First-principles data

## trigonal V6C5
r²SCAN results
net magnetization: 0.0 Bohr magnetons per atom

## paramontroseite VO2 (Pnma)
r²SCAN results
modulus of rigidity: 59 GPa
Young's modulus: 145 GPa

## La3Te4 (I-43d)
r²SCAN results
cell volume per atom: 33 Å3/atom
measured: volume = 31.79 Å³/atom (diffraction)

## cubic antiperovskite Sr3PN
r²SCAN results
net magnetization: 0.0 Bohr magnetons per atom

## tetragonal Sr2NiNbO6 (I4/m, tetragonal)
r²SCAN results
remark: the magnetic order is undecided
maximum local magnetic moment: 0.92 μB
saturation magnetic polarisation J_s: 0.00 T
magnitude of the spin polarization at the Fermi level: 0.00 %
ferromagnetic stabilization energy relative to the lowest competing magnetic order: -1 meV per magnetic atom

## CsBa2Cr2F11 (I4/mmm)
r²SCAN+U results
cell volume per atom: 17 Å3/atom
measured: volume = 17.24 Å³/atom (293 K, diffraction)

## Ba3Al2P4 (Pnma), (001) surface
r²SCAN results
surface formation energy: 0.7 J/m²

## orthorhombic Sc3Ag4Al4 (Immm, orthorhombic)
r²SCAN results
cell volume per atom: 18 Å3/atom

## Mn3PaO6 (P1)
HSE06 results
net magnetization: 0.6 Bohr magnetons per atom

## orthorhombic Hf3Se4 (Cmmm, orthorhombic)
r²SCAN results
modulus of rigidity: 42 GPa
Young's modulus: 110 GPa

## hexagonal KAs4O6(N3) (P6/mmm, hexagonal)
r²SCAN results
net magnetization: 0.0 Bohr magnetons per atom

## tetragonal ZnAlBS4 (I-4, tetragonal)
HSE06 results
computed smallest direct gap: 4.11 eV

## orthorhombic Cd3Te2S (Imm2, orthorhombic)
HSE06 results
computed electronic band gap: 1.4 eV

## tetragonal ordered ZnSe0.8S0.2 (I-4, tetragonal)
r²SCAN+rVV10 results
B_0: 70 GPa

## tetragonal NaLiS (P4/nmm, tetragonal)
the RPA on a reaction (on r²SCAN's orbitals) results
RPA reaction energy for release of solid S: 4.09 eV per S atom

## triclinic Fe7Ti5O18 (P1, triclinic)
r²SCAN+U results
net magnetization: 0.7 Bohr magnetons per atom

## orthorhombic perovskite CaVO3
UppASD on a fit to orders in HSE06 results
T_N used for spin dynamics: 186 K

## (110) orthorhombic CsN2 surface (Immm, orthorhombic)
r²SCAN results
workfunction: 1.1 eV

## (101) monoclinic Zn2Si2As3P surface (C2, monoclinic)
r²SCAN results
surface formation energy: 0.8 J/m²

## (112) orthorhombic Pd6Au5Ge surface (Immm, orthorhombic)
r²SCAN results
surface formation energy: 1.4 J/m²

## FeO (C2/c)
r²SCAN+U results
net magnetization: 0.0 Bohr magnetons per atom

## orthorhombic BeSiN2 (Pna21, orthorhombic)
r²SCAN+rVV10 results
net magnetization: 0.0 Bohr magnetons per atom

## Sc2GeS (R-3m)
r²SCAN results
cell volume per atom: 19 Å3/atom

## YPtSb (F-43m)
the relaxation of a second structure type (r²SCAN) results
DFT energy gap difference (PbFCl-type minus starting phase): -0.46 eV
volume difference of the PbFCl-type polymorph relative to the original structure: -4.7 %

## rhombohedral LiAgF2 (R-3m, rhombohedral)
HSE06 results
computed smallest direct gap: 5.02 eV

## Ti5VC6 (C2/m)
r²SCAN results
B_0: 273 GPa

## LiNi2Rh (Cmmm)
PBEsol+DMFT at 600 K with a fixed double counting results
minimum of the magnetic-ion character at the VBM and at the CBM (DMFT, 0 if gapless or if the gap is set by a wide band): 0.00 %

## orthorhombic Sr2Mn2O5 (Pbam, orthorhombic), transition: Néel
HSE06 fit to orders, Monte Carlo results
Néel point from a fit to magnetic orders with the HSE06 hybrid functional: 306 K
measured: Néel temperature = 375 K (by neutron diffraction, on a powder)

## (201) tetragonal Fe3B2 surface (P4/mbm, tetragonal)
r²SCAN results
workfunction: 5.0 eV

## orthorhombic SiTe2 (Ibam, orthorhombic), scheme: MBD, parts: chains
the tool for HSE06 with many-body dispersion results
interchain E_b (HSE06, no vdW): -8 meV/Å

## triclinic Rb2BaCl6 (P-1, triclinic)
diffusion Monte Carlo on cohesion (with LDA's fixed nodes) results
DMC atomization energy per atom: 3.37 eV atom⁻¹

## HoCu4Al8 (I4/mmm)
r²SCAN results
cell volume per atom: 15 Å3/atom